Computed values

Cr3CAs (Cmcm, No. 63); PBEsol; ρ_calc: 7.39 g cm⁻³; formation energy with respect to competing phases: 62 meV per atom; density of states at the Fermi energy: 0.81 per eV per atom
MnZn2O3 (Cm, No. 8); r2SCAN+U; magnetization M: 0.00 Bohr magnetons per atom
MgNiBO4 (Pnma); HSE06; computed band gap Eg: 2.32 eV
Cr2PdRb2Te4 (P42/nnm, No. 134); r2SCAN+rVV10; ΔHf: -0.63 eV atom⁻¹
CaCu3Rh2Ge2O12 (Pn-3); r2SCAN; mean atomic volume: 9.7 Å³/atom
Al2Ge3N4 (Cmc21, No. 36); r2SCAN; ρ_calc: 4.57 g cm⁻³; formation energy with respect to competing phases: 111 meV per atom; atomization energy per atom: 4.90 eV atom⁻¹
Sn5Si (P-1, No. 2); r2SCAN; ρ_calc: 5.31 g cm⁻³; formation energy with respect to competing phases: 59 meV per atom; atomization energy per atom: 3.44 eV atom⁻¹; density of states at the Fermi energy: 0.00 per eV per atom
Hf3CrN5 (Cm, No. 8); r2SCAN; magnetization M: 0.00 Bohr magnetons per atom
Tl2Nb2O7 (Fd-3m); r2SCAN; mean atomic volume: 13.6 Å³/atom
PdIr2Ge (P4/mbm, No. 127); r2SCAN; ΔHf: -0.14 eV atom⁻¹
FeRbSiO4 (P312, No. 149); r2SCAN; largest atomic magnetic moment: 3.60 μ_B; magnetization: 0.00 T; ferromagnetic stabilization energy relative to the lowest competing magnetic order: -183.9 meV per magnetic atom
alpha-PbO (P4/nmm); AFQMC on cohesion (with the RPA's size correction); atomisation energy per atom calculated with AFQMC: 4.30 eV atom⁻¹; correlation share of E_coh: 55 % [experiment: cohesive energy = 3.4214 eV per atom (red, 0 K)]
Pt5V4Sc (P4/m, No. 83); PBEsol; mean atomic volume: 14.4 Å³/atom
ZnBiLaO4 (P-1, No. 2); r2SCAN+rVV10; mean atomic volume: 18.6 Å³/atom
Nb2Fe2La2Ca3As2N6S (I4/mmm, No. 139); r2SCAN; largest atomic magnetic moment: 2.88 μ_B; magnetization: 0.00 T; magnitude of the spin polarization at the Fermi level: 0.00 %; ferromagnetic stabilization energy relative to the lowest competing magnetic order: -333 meV per magnetic atom
orthorhombic VCrO4 (Cmcm, No. 63); r2SCAN+U; computed band gap Eg: 2.44 eV [experiment: band gap = 2.62 eV (orthorhombic VCrO4-type (phase III), powder, 300 K, optical absorption)]
Ba3GeSe5 (I4/mcm, No. 140); r2SCAN; ρ_calc: 5.22 g cm⁻³; atomization energy per atom: 4.25 eV atom⁻¹
FeThAsN (P4/nmm, No. 129); r2SCAN; bulk modulus B0: 90 GPa
Sn3AlSb3 (P63/mmc, No. 194); r2SCAN+rVV10; magnetization M: 0.00 Bohr magnetons per atom
Ca2CN2Cl2 (C2/m, No. 12); the RPA on the volume (on r2SCAN's orbitals); volume in the random-phase approximation: 18.09 Å³/atom
TiY2N2 (Pbcm, No. 57); r2SCAN; computed band gap Eg: 0.00 eV
NiKC13NF4 (P1, No. 1), (001) surface, another cut; r2SCAN+rVV10; γ_surf: 0.17 J m-2
V2Tl2O7 (Fd-3m, No. 227); r2SCAN+rVV10 (remark: the magnetic order is undecided); largest atomic magnetic moment: 0.12 μ_B; magnetization: 0.02 T; magnitude of the spin polarization at the Fermi level: 57 %; ferromagnetic stabilization energy relative to the lowest competing magnetic order: 2 meV per magnetic atom
BaSO4 (P-43m, No. 215); r2SCAN; ΔHf: -2.29 eV atom⁻¹ [experiment: BaSO4 (Pnma): formation enthalpy = -1473.2 kJ/mol, or -2.5448 eV/atom (298 K)]